With DFT (r2SCAN), we obtain for Sr2Br3F13(001) (space group P-1) a surface energy σ of 0.21 J/m2. Calculations on HgCd2ZnSb4 (space group Pc) with hybrid DFT (HSE06) yield a calculated direct gap E_g^dir of 0.50 eV. Calculations on TlCuO (space group I4/m) with r2SCAN+U yield a 4-phonon to total scattering rate ratio τ_4ph⁻¹/τ_tot⁻¹ for heat-carrying modes (phonon BTE, r2SCAN+U, 300 K) of 28.0 %. With DFT (r2SCAN), we obtain for RhGa6 (space group C2/c) a volume per atom of 16.8 A^3/atom. Calculations on aluminum orthotantalate (AlTaO4) (space group I4_1md) (temperature: 300, mass of: Al, mass: 10.8) with Boltzmann equation in r2SCAN, with Al's mass set to 10.8 yield an orientation-averaged phonon thermal conductivity at 300 K from the Boltzmann transport equation using r²SCAN and a modified mass for one element of 12.62 W/(m K), a lattice thermal conductivity along the most conductive direction at 300 K (BTE, r2SCAN, atomic mass of one element changed) of 12.97 W/(m K), a lattice thermal conductivity along the least conductive direction at 300 K (BTE, r2SCAN, one element's atomic mass modified) of 11.93 W/(m K), a κ_lat anisotropy ratio (max/min) at 300 K from the r2SCAN phonon BTE with mass substitution on a single element of 1.09, a r2SCAN BTE isotope-pure κ_ph at T = 300 K, averaged over directions, with one element assigned a different mass of 12.63 W/(m K) and an average frequency-normalised phonon broadening at 300 K from Boltzmann transport in r2SCAN with a modified mass for one element of 1.90 %. With DFT (r2SCAN), we obtain for LiSi3B2 (space group Cm) a net magnetic moment μ of 0.00 μB/atom. Calculations on Tl2GeTe3 (space group Pnma) with HSEsol yield a net magnetic moment μ of 0.00 μB/atom. With hybrid DFT (HSE06), we obtain for ZnBeTe2 (space group P3m1) a calculated band gap of 2.40 eV. With DFT (r2SCAN), we obtain for Hf2Co (space group I4/mcm) (no spin) a volumetric mass density of 12.95 g/cc, an energy of cohesion of 6.02 eV atom⁻¹ and an electronic density of states at the Fermi level N(E_F) of 0.968 per eV per atom. With DFT (r2SCAN), we obtain for LiBe2BO4 (space group Pmn2_1) an E_f of -2.76 eV atom⁻¹. Calculations on In6Se7 (space group R-3m) with DFT (r2SCAN) yield a volume per atom of 25.9 A^3/atom. In experiments on In6Se7 (P21), the volume is 25.55 Å³/atom (diffraction). With HSE06 with spin-orbit coupling where it matters, at 300 K, we obtain for GaAlSi2As2 (space group P63mc) an electron density-of-states effective mass (HSE06) of 2.15 m0.